Simulation summary

trigonal WMoTeSe2S in P3m1 by r2SCAN+rVV10 → calculated band gap including spin-orbit coupling 0.00 eV
monoclinic Ba3Pd4Sn2 in C2/m by r²SCAN → calculated band gap including spin-orbit coupling 0.00 eV
monoclinic La8Co4Au in C2/m by r²SCAN → calculated band gap including spin-orbit coupling 0.00 eV
tetragonal CaBi2 in I41/amd by r2SCAN+rVV10 → calculated band gap including spin-orbit coupling 0.00 eV [experiment: CaBi2 (Cmcm): band gap 0 eV (a metal, no gap)]
monoclinic Sr2InBiP in P21/m by r2SCAN+rVV10 → calculated band gap including spin-orbit coupling 0.00 eV
tetragonal ScTiAu4 in P4/mmm by r²SCAN → calculated band gap including spin-orbit coupling 0.00 eV
Cs2HgTeBr6 in Fm-3m by HSE → calculated band gap including spin-orbit coupling 0.07 eV
tetragonal La2Ni4SnP3 in P-4m2 by r²SCAN → calculated band gap including spin-orbit coupling 0.00 eV
Cu5Au5In2 in C2/m by r²SCAN → calculated band gap including spin-orbit coupling 0.00 eV
tetragonal La2Pt3InGe4 in P-4m2 by r²SCAN → calculated band gap including spin-orbit coupling 0.00 eV
Sc2SbTe in P4/mmm by r2SCAN+rVV10 → calculated band gap including spin-orbit coupling 0.00 eV
cubic MgNiRuSn in F-43m by r²SCAN → calculated band gap including spin-orbit coupling 0.00 eV